formula & space group & case & method & result & measured \\
\hline
NaSi & C2/c & spin polarisation off & r2SCAN meta-GGA & enthalpy of formation -0.07 eV atom⁻¹ & - \\
KAg2PS4 & I-42m & - & r²SCAN+rVV10 & enthalpy of formation -0.59 eV atom⁻¹ & - \\
hexagonal BiPO4 & P3121 & - & DFT (PBE) & net magnetic moment μ 0.00 Bohr magnetons per atom & - \\
Pb2MnWO6 & Fm-3m & - & r²SCAN+U & enthalpy of formation -1.84 eV atom⁻¹ & - \\
Ti2MoSi6 & C222 & compare: mixture & PBEsol against the same mixture & PBEsol energy relative to the mixture of competing phases -5 meV per atom & - \\
LiAlAsCl7 & P6_3mc & - & r²SCAN+D4 & mass density 2.12 g/cm³ & - \\
TcRhGeAs & Pmn2_1 & - & r2SCAN meta-GGA & mean atomic volume 15.3 Å³ per atom & - \\
Fe2Sc2Mo2O13 & P312 & - & r2SCAN meta-GGA & mean atomic volume 13.9 Å³ per atom & - \\
CsCl-type HfRu & - & - & r2SCAN meta-GGA & enthalpy of formation -0.86 eV atom⁻¹ & formation enthalpy -183.6 kJ/mol (calorimetry) \\
Al3BC & P6_3/mmc & - & r2SCAN meta-GGA & enthalpy of formation -0.19 eV atom⁻¹ & - \\
PtThO4 & P21212 & - & r²SCAN+rVV10 & net magnetic moment μ 0.00 Bohr magnetons per atom & - \\
UOTe & P4/nmm & - & DFT (PBE) & enthalpy of formation -2.01 eV atom⁻¹ & - \\
delafossite CuGaO2 & R-3m & - & DFT (PBE) & mean atomic volume 11.4 Å³ per atom & volume 11.32 Å³/atom (diffraction) \\
NiCo2FeSe8 & P-1 & - & r²SCAN+rVV10 & highest magnetic moment on any atom 1.29 μ_B; volume magnetization μ0M 0.23 T; unsigned degree of spin polarisation at EF 98 %; min(E_non-FM) − EFM 32 meV per magnetic atom & - \\
Co2Cu & R-3m & - & r2SCAN meta-GGA & mean atomic volume 10.9 Å³ per atom & - \\
Lu2MgSe4 & Imma & - & r²SCAN+rVV10 & modulus of elasticity in shear 36 GPa; Young's modulus 89 GPa & - \\
CuCdO2 & P2_1/m & - & r2SCAN meta-GGA & calculated smallest direct gap 1.16 eV & - \\
Pa3TaSb5 & P6_3/mcm & - & r²SCAN+rVV10 & highest magnetic moment on any atom 0.91 μ_B; volume magnetization μ0M 0.18 T; unsigned degree of spin polarisation at EF 6 %; min(E_non-FM) − EFM 6 meV per magnetic atom & - \\
Tl2PbF6 & P-3m1 & - & r²SCAN+rVV10 & calculated smallest direct gap 2.98 eV & - \\
ReOs2 & Pnma & - & r2SCAN meta-GGA & mass density 22.07 g/cm³; atomisation energy per atom 8.01 eV atom⁻¹; DOS at EF 0.623 per eV per atom & - \\
Cs2NaYI6 & Fm-3m & - & r²SCAN+rVV10 & mean atomic volume 44.4 Å³ per atom & - \\
CoFeF6 & P2_1 & - & r²SCAN+U & highest magnetic moment on any atom 4.05 μ_B; volume magnetization μ0M 0.00 T; min(E_non-FM) − EFM -107.1 meV per magnetic atom & - \\
tetragonal V2O(PO4) & - & - & r²SCAN+U & mass density 3.91 g/cm³; formation energy ΔEcp relative to the most competing phases -37 meV per atom & - \\
Cs2KGdH6 & Fm-3m & - & DFT (PBE) & enthalpy of formation -0.26 eV atom⁻¹ & - \\
wurtzite-derived ZnTiN2 & - & - & r2SCAN meta-GGA & mass density 4.90 g/cm³; atomisation energy per atom 5.00 eV atom⁻¹ & - \\
CsBaCrF5 & I4/mmm & - & r²SCAN+U+rVV10 & calculated energy gap 2.32 eV & - \\
GaO(OH) & Cm & - & HSE06 hybrid DFT & calculated energy gap 5.29 eV & GaO(OH) (α, Pnma): optical gap 5.27 eV (direct allowed transition, sol-gel dip-coated film on quartz, UV-VIS absorption) \\
LuCu5 & F-43m & - & r2SCAN meta-GGA & enthalpy of formation -0.19 eV atom⁻¹ & formation enthalpy -113 kJ/mol (give or take 0.02, by direct synthesis calorimetry) \\
MgMnAl2O6 & R3 & - & r2SCAN meta-GGA & mean atomic volume 9.0 Å³ per atom & - \\
MnOF2 & Cc & - & r²SCAN+U & highest magnetic moment on any atom 2.31 μ_B; volume magnetization μ0M 0.00 T; min(E_non-FM) − EFM -3.6 meV per magnetic atom & - \\
CaCdSn & P6_3mc & - & DFT (PBE) & enthalpy of formation -0.52 eV atom⁻¹ & - \\
LiBa4Sb3O12 & Im-3m & - & HSE06 hybrid DFT & calculated energy gap 3.51 eV & - \\